DFT results

formula, symmetry, case, theory, remark, result, experimental value
K2O4Zr, Pbcn, -, r²SCAN, -, volume 16.6 Å³/atom, -
KAc3Te4, P63/mmc, -, r²SCAN+rVV10, -, magnetic moment 0.00 μB/atom, -
AsKMg3Te2, P6_3/mmc, -, HSE06, -, computed band gap 2.59 eV, -
ReRh, Pmma, -, r²SCAN, -, volume 14.1 Å³/atom, -
Bi4CaO13Si3, P6_3, (10-10) surface plane, r²SCAN, perhaps lowered by a distortion, surface energy 1.05 J/m2, -
ordered Mg0.25Zn0.75Te, I-42m, -, HSE06, -, computed least direct gap 2.46 eV, "Mg0.25Zn0.75Te (alloy, F-43m): band gap = 2.4 eV (UV-vis-NIR transmittance)"
Zr5Al3C, P63/mcm, -, r²SCAN, -, shear modulus 69 GPa; Young's modulus 171 GPa, -
hexagonal Mn3Sn, P6_3/mmc, -, r²SCAN, -, volume 16.5 Å³/atom, volume = 15.77 Å³/atom (diffraction)
La2Pb5S8, C2/m, -, r²SCAN+rVV10, -, formation energy -1.21 eV/atom, -
NO2Ti2, P-3m1, (0001) surface plane, r²SCAN, -, surface energy 0.06 J/m2, -
InO6Y3, R-3, -, r²SCAN, -, volume 14.5 Å³/atom, -
Y2Zr7P10, C2/m, -, "a learned potential, on a structure that the potential relaxed and DFT didn't", -, "volume by a learned potential, on a structure that it relaxed and DFT didn't 19.75 Å³ per atom; formation energy by a learned potential, on a structure that it relaxed and DFT didn't -1.436 eV per atom; energy above rivals by a learned potential, on a structure that it relaxed and DFT didn't 91 meV per atom", -